Simulation summary

HSE06+D3(BJ) run on Zr3S2Se4 (P3m1) finished: calculated lowest direct bandgap = 1.716 eV
PET-MAD-S 1.6 (machine-learned potential) run on trigonal SrRh2As2 (No. 154) finished: atomic volume = 20.7 Å3/atom
PBEsol run on Heusler FeCo2Ga, (001) biaxial strain, ε = +1.6% finished: atomic volume = 11.3 Å3/atom [expt.: unstrained FeCo2Ga (Fm-3m): volume 11.80 Å³/atom (diffraction)]
SevenNet-0 (machine-learned potential) run on orthorhombic Li2SiSe3 (No. 44), in the Li2GeSe3 lattice finished: lowest optical-branch frequency at the BZ center (negative for an imaginary mode) = 58.09 1/cm
LDA run on orthorhombic KGaH2 (No. 63) finished: E_f = -0.33 eV per atom
MS0 run on fluorite-type SrCl2 (Fm-3m) finished: atomic volume = 28.9 Å3/atom [expt.: volume 28.30 Å³/atom (diffraction)]
r2SCAN run on Sb4Al4P3As5 (Cm) finished: mean Sb-site bond distance (CN = 4) = 2.870 Å
HSE06 run on orthorhombic Hf3MoC4 (No. 65) finished: DOS within ~0.2 eV of EF = 0.306 states/eV per atom, isotropic shear modulus μ (Hill approximation) = 212.4 GPa, Young's modulus E in the Hill approximation = 507.6 GPa, Poisson's ratio νH in the Hill approximation = 0.195, longitudinal sound speed in the polycrystalline material = 6.835 km s⁻¹, polycrystalline shear wave velocity = 4.207 km s⁻¹
r2SCAN run on orthorhombic Si (No. 55) (remark: without LO-TO splitting) finished: highest-frequency Γ mode without LO–TO splitting = 533 1/cm [expt.: Si (diamond cubic, Fd-3m): highest zone-centre phonon 520 cm⁻¹ (single crystal, micro-Raman)]
LDA+U run on tetragonal LiBiTi2O6 (No. 99) (remark: doubtful: it relaxed to a cell whose proportions differ from the given one's by over 8%) finished: atomic volume = 11.8 Å3/atom
PBEsol+DMFT run on tetragonal Ba2Au2CoO2Se2 (No. 139) finished: largest paramagnetic-state d-shell local moment at long times = 2.859 μB, largest unscreened (instantaneous) d-shell local moment = 2.897 μB
rSCAN run on D03 Mg3Y finished: E_f = -0.10 eV per atom